compound & space group & case & observed & method & remark & ω$_{max}$(Γ) [cm-1] \\
\hline
GeSi$_{2}$ & P$\bar{3}$m1, #164 & - & - & GFN1-xTB (tight binding) & without LO-TO splitting & 435 \\
KAlHf$_{2}$O$_{6}$ (potassium aluminum hafnium oxide) & Fm$\bar{3}$m, #225 & - & - & MACE-MPA-0 (machine-learned potential) & without LO-TO splitting & 844 \\
GaSbP2 & P-4m2 & on the lattice of GaAlP2 & - & PET-OMat-S (machine-learned potential) & without LO-TO splitting & 396 \\
HfMo2VO8 & P-4m2 & - & - & PET-OMat-S (machine-learned potential) & doubtful: it relaxed to a cell whose proportions differ from the given one's by over 8%; without LO-TO splitting & 625 \\
1T-PtSe$_{2}$ & - & (0001) biaxial strain, ε = -1% & - & rev-vdW-DF2 & without LO-TO splitting & 219 \\
zinc-blende CdTe & F-43m & -0.75% biaxial strain in the (001) plane & unstrained CdTe (F-43m): highest zone-centre phonon = 141 cm⁻¹ (Raman scattering) & PBEsol & without LO-TO splitting & 145 \\
IrPdGe$_{2}$ (iridium palladium germanide) & P2$_{1}$, #4 & - & - & PET-OMat-S (machine-learned potential) & without LO-TO splitting & 205 \\
ordered Hf$_{0.5}$Zr$_{0.5}$O$_{2}$ & Pmmn, #59 & - & - & PBEsol & without LO-TO splitting & 663 \\
GaAl$_{6}$As$_{7}$ (gallium aluminum arsenide) & R3m, #160 & - & - & PET-MAD-S 1.6 (machine-learned potential) & without LO-TO splitting & 387 \\
SnGe5N8 & I-4 & - & - & PBEsol & without LO-TO splitting & 838 \\
Co2NiSi6 & P-3m1 & -2.4% biaxial strain in the (0001) plane & - & SevenNet-0 (machine-learned potential) & without LO-TO splitting & 399 \\
Si3H & - & sheet, -1% biaxial strain in its plane & - & PET-MAD-S 1.6 (machine-learned potential) & without LO-TO splitting & 2160 \\
SnSSe & - & sheet & - & PET-MAD-S 1.6+D3(BJ) (machine-learned potential) & without LO-TO splitting & 336 \\
SnF$_{2}$ (tin fluoride) & P4$_{1}$2$_{1}$2, #92 & +1.6% strain applied along the [100] axis & - & PBE & without LO-TO splitting & 414 \\
IrSi$_{2}$ (iridium silicide) & Fm$\bar{3}$m, #225 & -2.4% strain applied along the [001] axis & - & PBEsol & without LO-TO splitting & 329 \\
4H-SiC & - & +3.6% equibiaxial strain in (0001), other strain components zero & unstrained SiC (3-layer polytype, F-43m): highest zone-centre phonon = 795 cm⁻¹ (Raman) & PBE & without LO-TO splitting & 859 \\
CaSnZr2O6 & P4/mmm & - & - & r2SCAN & without LO-TO splitting & 793 \\
ordered CoGa$_{0.5}$Al$_{0.5}$ & P4/mmm, #123 & (100) biaxial strain, ε = -0.8% & - & optB88-vdW & without LO-TO splitting & 347 \\
intermetallic TiTaRu$_{2}$ & Fm$\bar{3}$m, #225 & at p = 3 GPa & - & SevenNet-0 (machine-learned potential) & without LO-TO splitting & 174 \\
Au$_{2}$CdGeSe$_{4}$ & I$\bar{4}$2m, #121 & - & - & PBE & without LO-TO splitting & 230 \\
L12 Pt$_{3}$Sn & Pm$\bar{3}$m, #221 & (110) biaxial strain, ε = -2.25% & - & r2SCAN & without LO-TO splitting & 184 \\
Pt$_{3}$Cu$_{3}$Si$_{2}$ (platinum copper silicide) & Pmmm, #47 & - & - & PET-OMat-S (machine-learned potential) & without LO-TO splitting & 297 \\
NaMgAlSe$_{3}$ (sodium magnesium aluminum selenide) & C2/c, #15 & - & - & MACE-MPA-0 (machine-learned potential) & without LO-TO splitting & 421 \\
Cs2SnBr6 & Fm-3m & on the lattice of Cs2SnI6 & - & LDA & without LO-TO splitting & 193 \\